Simulation summary

When ordered Mg0.5Hg0.5PbAs1.5P0.5 (space group P1, triclinic) is calculated with r2SCAN, the density is 6.431 g/cm3, the average nearest-neighbor distance ⟨dNN⟩ is 2.597 Å, the a-axis length is 6.111 Å, the length of lattice vector b is 6.170 Å, the length of lattice vector c is 7.496 Å and the mean distance between the lead site and the 4 closest atoms is 2.699 Å.
When La2PdCu (space group P4/mmm, tetragonal) is calculated with r2SCAN+SOC, the density of states within about 0.2 eV of the Fermi energy is 0.854 states/eV per atom and the average Fermi velocity is 4.401 10⁵ m/s.
We ran HSE06 on SrClBr (space group R-3m, rhombohedral) (-0.5% biaxial strain in the (11-20) plane) and found that its calculated energy band gap is 5.87 eV.
When wurtzite BN (-4.5% uniaxial strain along [11-20], other dimensions held) is calculated with HSE06, the calculated energy band gap is 6.23 eV. When unstrained BN (h-BN, P63/mmc) is measured, the band gap is 6.1 eV.
When BeHgPb2As4 (space group I-42m, tetragonal) is calculated with PET-MAD-S 1.6 (machine-learned potential), the enthalpy of formation is -0.02 eV/atom.
We ran rev-vdW-DF2 on Ge2SSe3 (space group Pm) (remark: doubtful: it includes the strain energy of another functional's geometry) and found that its enthalpy of formation is -0.15 eV/atom.
When Au2Nb3 (space group I4/mmm, tetragonal) (at 3 GPa) is calculated with PBEsol, the V/N is 17.2 A^3/atom. As measured, Au2Nb3 (I4/mmm) at ambient pressure has a volume of 17.34 Å³/atom (diffraction).
We ran PBEsol on ordered Ta0.5Nb2.5N5 (space group Cm, monoclinic) (remark: doubtful) and found that its static relative permittivity is 59.0.
When Au2HgSnS3Te (space group Cm, monoclinic) is calculated with PBEsol+D3(BJ) (remark: doubtful: it includes the strain energy of another functional's geometry), the enthalpy of formation is -0.08 eV/atom.
When HfTeHBr (space group Cm, monoclinic) is calculated with r2SCANh, the calculated energy band gap is 2.24 eV.
When ordered Ge0.5Sn0.5Se (space group C2/m, monoclinic) is calculated with PET-OMAD-S (machine-learned potential), the frequency of the highest optical mode at Γ in the computed cell is 152.6 cm^-1.
When Ag3O (space group P-31m, trigonal) is calculated with HSEsol, the V/N is 14.8 A^3/atom. When it is measured, the volume is 15.16 Å³/atom (diffraction).
We ran PET-MAD-S 1.6 (machine-learned potential) on ordered Cs0.75K0.25Au (space group Pm-3m, cubic) and found that its lowest optical phonon frequency at Γ (imaginary shown as negative) is 18.53 cm^-1.
We ran OFR2 on SrCaSi (space group F-43m) and found that its V/N is 33.0 A^3/atom. Measurements on SrCaSi (Pnma) find a volume of 30.63 Å³/atom (diffraction).
When SrGeCl (space group R-3m, rhombohedral) is calculated with PET-MAD-S 1.6 (machine-learned potential), the VRH shear modulus G is 13.57 GPa, the VRH Young's modulus is 33.74 GPa, the second-order elastic constant C11 is 58.79 GPa, the second-order elastic constant C12 is 22.55 GPa, the second-order elastic constant C13 is 12.59 GPa and the second-order elastic constant C33 is 19.36 GPa.
When AgScS2 (space group I-42d, tetragonal) is calculated with PBEsol, the electron band mass is 0.84 m_e.
We ran PET-OMAD-S (machine-learned potential) on Hf4AuGeC2 (space group P-6m2, hexagonal) and found that its second-order elastic constant C44 is 71.12 GPa, its Poisson's ratio (Hill) is 0.290, its longitudinal wave velocity of the polycrystalline aggregate is 4.400 km s⁻¹, its polycrystalline transverse sound velocity is 2.392 km s⁻¹ and its Debye temperature from elastic constants is 316.6 K.
When BSe (space group P6_3mc, hexagonal) is calculated with r2SCAN+rVV10, the enthalpy of formation is 0.72 eV/atom.
When SnFCl (space group P4/nmm) is calculated with PBEsol+SOC, the calculated energy band gap is 2.24 eV.
We ran LDA on Li2LaYTe4 (space group P2/m, monoclinic) and found that its V/N is 27.9 A^3/atom.
When MnCrB2 (space group Amm2, orthorhombic) (on the lattice of WCrB2) is calculated with HSE06 (remark: doubtful: the cells may be in different spin or electronic states, so their differences needn't come from the stated change), the electron spin polarization in an energy window around EF is 47.65 %.
We ran PBEsol on TaCo3Al2 (space group P4/mmm, tetragonal) and found that its density of states within about 0.4 eV of the Fermi energy is 0.577 states/eV per atom and its frequency of the highest optical mode at Γ in the computed cell is 403.8 cm^-1.
We ran HSE06+BSE on B1 LiF and found that its lowest direct exciton binding energy is 2.400 eV, its optical gap (lowest bright exciton) is 9.119 eV and its 589 nm refractive index with excitonic contributions included is 1.476. In the lab, it shows an exciton binding energy of 1600 meV, or 1.6 eV and a refractive index of 1.3832 (at 1500 nm, 296.75 K).
We ran PBEsol on CsSrBiBr6 (space group P312, trigonal) and found that its V/N is 43.7 A^3/atom.